HSE06 run on KBa2Y(CN2)4 (P422, #89) finished: computed electronic band gap = 3.10 eV
r2SCAN run on Mn2Co3Ge (P-3m1, #164) finished: computed electronic band gap = 0.00 eV
r2SCAN run on Ba4Zn4Ge19 (R3, #146) finished: computed electronic band gap = 0.41 eV
r2SCAN run on Zr5Si6Se4 (P4/n) finished: computed electronic band gap = 0.00 eV
HSE06 run on rhombohedral lanthanum oxyfluoride finished: computed electronic band gap = 5.86 eV
HSE06 run on α-zinc sulphate finished: computed electronic band gap = 6.17 eV
G0W0 with spin-orbit coupling run on K2Pb2O3 (I213, #199) finished: computed electronic band gap = 2.42 eV
HSE06 run on MgAl4N4 (R-3m, #166) finished: computed electronic band gap = 1.61 eV
r2SCAN run on Co3Cu2Si (P21/m) finished: computed electronic band gap = 0.00 eV
HSE06 run on HfSi5N8 (Pnma) finished: computed electronic band gap = 3.64 eV
r²SCAN+rVV10 run on alpha-PbO (P4/nmm) finished: computed electronic band gap = 1.49 eV; vs experimental value: band gap 1.9 eV (tetragonal alpha-PbO, optical measurement)
r2SCAN run on Na2Ga(SO4)F3 (Pbcn) finished: computed electronic band gap = 5.72 eV
HSE06 run on GdRhO3 (Pnma, #62) finished: computed electronic band gap = 2.49 eV
DD-RSH-CAM with spin-orbit coupling run on Li5Ag5Sc6In4O20 (C2/m, #12) finished: computed electronic band gap = 4.38 eV
DD-RSH-CAM with spin-orbit coupling run on Cs8Pb7HgBr24 (P-1, #2) finished: computed electronic band gap = 2.04 eV
r²SCAN+rVV10 run on La4O4N (R-3m, #166) finished: computed electronic band gap = 0.00 eV